Task: estimate the DFT (r2SCAN) result for the (10-11) surface of Ba3Ta4O12 [P-6m2].
Answer: specific surface energy 0.93 J/m2

Task: estimate the r2SCAN+DMFT at 600 K with a fixed double counting result for Fe7Ni5 [Cmmm].
Answer: spectral weight on magnetic ions normalised to the total at the poorer edge of the DMFT energy gap, assigned 0 if there is no gap or a broad band sets it 0.00 %

Q: What does optB86b-vdW give for Au2Be [I4/mmm]?
A: The magnetization M is 0.00 μ_B/atom.

Q: What does r2SCAN+rVV10 give for Nd2Ti3O8Cl2 [Pbcn]?
A: The formation energy from the elements is -3.42 eV/atom.

Task: estimate the optB86b-vdW result for TiSe3 [P21/m].
Answer: volume 21.3 Å³ per atom

In experiments on Ba3Si2As4 (C2/c), the volume is 30.00 Å³/atom (diffraction).
Q: What does DFT (r2SCAN) give for Ba3Si2As4 [C2/c]?
A: The volume is 30.7 Å³ per atom.

As measured, Mg3P2 (Ia-3) has a volume of 21.65 Å³/atom (diffraction).
Q: What does DFT (r2SCAN) give for anti-bixbyite Mg3P2?
A: The volume is 21.7 Å³ per atom.

Task: estimate the r2SCAN+rVV10 result for the Hg3S2F2 (110) surface [I213].
Answer: specific surface energy 0.51 J/m2

Q: What does DFT (r2SCAN) give for Hf2Ga [I4/mcm]?
A: The formation energy from the elements is -0.47 eV/atom.

Q: What does DFT (r2SCAN) give for Bi2HgO5 [Pbca]?
A: The formation energy from the elements is -0.88 eV/atom.

Task: estimate the DFT (r2SCAN) result for GaTh5Se4 [I4/m].
Answer: magnetization M 0.00 μ_B/atom

Q: What does DFT (r2SCAN) give for La2MgIr2 [C2/c]?
A: The formation energy from the elements is -0.69 eV/atom.

Q: What does DFT (r2SCAN) give for ZnGaPS [R3m]?
A: The volume is 20.0 Å³ per atom.

Q: What does hybrid DFT (HSE06) give for NaCaAs3O9 [P-1]?
A: The theoretical lowest direct bandgap is 5.18 eV.

Task: estimate the DFT (r2SCAN) result for LaPd2GeSb [P4/nmm].
Answer: volume 21.1 Å³ per atom

Task: estimate the G0W0 with the Bethe-Salpeter equation (from r2SCAN) result for layered α-LiAlO2.
Answer: lowest direct exciton energy (G0W0+BSE) 9.45 eV and theoretical electron–hole binding energy counted in the optical gap E_opt 0.76 eV

Task: estimate the DFT (r2SCAN) result for Hf4BN2 [R-3m].
Answer: theoretical density 12.78 g/cc, signed distance to the hull of all other phases (positive above) 70 meV atom⁻¹, cohesive energy 7.21 eV/atom and density of states at the Fermi level 0.36 per eV per atom

Q: What does DFT (r2SCAN) give for CaMg2(PO4)2 [P-3]?
A: The magnetization M is 0.00 μ_B/atom.

Q: What does DFT (r2SCAN) give for Ni3Sn-type LaAl3 [P63/mmc]?
A: The magnetization M is 0.00 μ_B/atom.

Task: estimate the DFT (r2SCAN) result for the Y3Au (011) surface [Pnma].
Answer: specific surface energy 1.13 J/m2

Task: estimate the r2SCAN+rVV10 result for moncheite (PtTe2).
Answer: magnetization M 0.00 μ_B/atom

Task: estimate the DFT (r2SCAN) result for MoMn2B4 [Immm].
Answer: largest atomic magnetic moment 2.21 Bohr magnetons, magnetization 0.83 T, unsigned degree of spin polarisation at EF 23 % and energetic preference for ferromagnetism over the lowest-lying alternative ordering 13 meV per magnetic atom

Task: estimate the r2SCAN+rVV10 result for SnSb2Te3 [P3m1].
Answer: magnetization M 0.00 μ_B/atom

Task: estimate the DFT (r2SCAN) result for Y2GaGe2 [Immm].
Answer: incompressibility 80 GPa

Task: estimate the r2SCAN+U result for MgNiAs2O6 [P1].
Answer: magnetization M 0.00 μ_B/atom

Task: estimate the DFT (r2SCAN) result for MAX-phase Ti2GaC.
Answer: incompressibility 151 GPa

Q: What does DFT (r2SCAN) give for alpha-NaFeO2-type KBiS2?
A: The magnetization M is 0.00 μ_B/atom.

Q: What does r2SCAN+rVV10 give for the SbTeBr (0001) surface [P3m1]?
A: The specific surface energy is 0.17 J/m2.

Q: What does DFT (r2SCAN) give for ScTaC [Pmmn]?
A: The volume is 15.4 Å³ per atom.

Q: What does DFT (r2SCAN) give for Sc2SnO2 [I4/mmm]?
A: The incompressibility is 80 GPa.

Q: What does DFT (r2SCAN) give for Cs2ZrF6 [P-3m1]?
A: The magnetization M is 0.00 μ_B/atom.

Task: estimate the DFT (r2SCAN) result for the LiScO2 (001) surface [I41/amd].
Answer: specific surface energy 0.97 J/m2